## NaCl-type TlBr
DFT-PBEsol results
atomic volume: 35.4 A^3/atom
lab value: TlBr (Pm-3m): volume 31.52 Å³/atom (diffraction)

## NbV₃Se₁₀ [P1]
DFT-r2SCAN results
atomic volume: 21.7 A^3/atom

## Ti₂Sn [P6₃/mmc]
PET-OMAD-S (machine-learned potential) results
atomic volume: 17.7 A^3/atom
lab value: volume 17.81 Å³/atom (diffraction)

## Ca₂InIO₆ [R3]
LC-ωPBE results
atomic volume: 15.3 A^3/atom

## MgHgZn₂Te₄ [P3m1]
MACE-MPA-0+D3(BJ) (machine-learned potential) results
atomic volume: 31.4 A^3/atom

## LiCdPTe₄ [I4̄]
DFT-r2SCAN results
atomic volume: 34.2 A^3/atom

## AgPd₃AuSn [P1]
DFT-PBEsol results
atomic volume: 16.1 A^3/atom

## TiCoAl [I4mm], -1% uniaxial strain along [001]
DFT-HSE06 results
atomic volume: 13.2 A^3/atom

## Ta₅Mo [Cmmm]
DFT-PBEsol results
atomic volume: 17.2 A^3/atom

## Sn₃Ge₅ [P4̄m2], (110)-plane biaxial strain: +1.5%
HISS results
atomic volume: 27.2 A^3/atom

## Mg2Pd3Sn [C2/m]
DFT-PBEsol results
atomic volume: 16.2 A^3/atom

## CdCN₂ [R3̄m]
DFT-PBEsol results
atomic volume: 13.1 A^3/atom
lab value: volume 13.10 Å³/atom (diffraction)

## Sc₂Ru₂Al [Immm], (001)-plane biaxial strain: +1.6%
DFT-PBEsol results
atomic volume: 17.5 A^3/atom

## Fe₂Co [I4/mmm], at p = 8 GPa
r2SCAN+rVV10 results
atomic volume: 11.0 A^3/atom

## AlGa₃P₂Sb₂ [Pm]
DFT-PBEsol results
atomic volume: 24.1 A^3/atom

## HgZn₄Te₅ [I4̄m2]
r2SCAN+SOC results
atomic volume: 29.8 A^3/atom

## Ni₅Sn [Cmmm]
DFT-r2SCAN results
atomic volume: 11.9 A^3/atom

## Pb5S2Se3 [R3m]
DFT (LDA) results
atomic volume: 33.7 A^3/atom

## Na₃AsS₄ [Pmn2₁]
DFT-HSE06 results
atomic volume: 27.3 A^3/atom

## CuSc₂O [R3m], (0001)-plane biaxial strain: -1.5%
r2SCAN+rVV10 results
atomic volume: 14.1 A^3/atom

## ZnTe [P3̄m1]
PET-OMAD-S+D3(BJ) (machine-learned potential) results
atomic volume: 25.6 A^3/atom
lab value: ZnTe (F-43m): volume 28.22 Å³/atom (diffraction)

## Ca₂PtFeN [P4/mmm]
DFT-HSE06 results
atomic volume: 18.4 A^3/atom

## Er2Ni2Al [Immm]
SevenNet-l3i5 (machine-learned potential) results
atomic volume: 18.4 A^3/atom

## GaBP₂ [R3m], (0001)-plane biaxial strain: +2%
PET-OMAD-S+D3(BJ) (machine-learned potential) results
atomic volume: 15.6 A^3/atom

## La₃P₂S [Immm]
OFR2 results
atomic volume: 26.2 A^3/atom

## La₃Y₃Hg₃Mg₂Al [Imm2]
MACE-MPA-0 (machine-learned potential) results
atomic volume: 28.1 A^3/atom

## GaAl₂As₃ [Cmc2₁]
DFT-PBEsol results
atomic volume: 22.8 A^3/atom

## Cs₂ZnF₅ [P4/mmm], (001)-plane biaxial strain: -2%
DFT-HSE06 results
atomic volume: 21.3 A^3/atom

## Li₂BaAsP [I4mm]
DFT (LDA) results
atomic volume: 19.8 A^3/atom

## Y6TeO12 [R-3]
SevenNet-l3i5 (machine-learned potential) results
atomic volume: 14.0 A^3/atom

## chalcopyrite CuGaS2 [I-42d]
DFT-PBEsol results
atomic volume: 18.3 A^3/atom
lab value: volume 18.72 Å³/atom (diffraction)

## FeCo₂Sn₄ [I4/mmm]
DFT-PBEsol results
atomic volume: 16.9 A^3/atom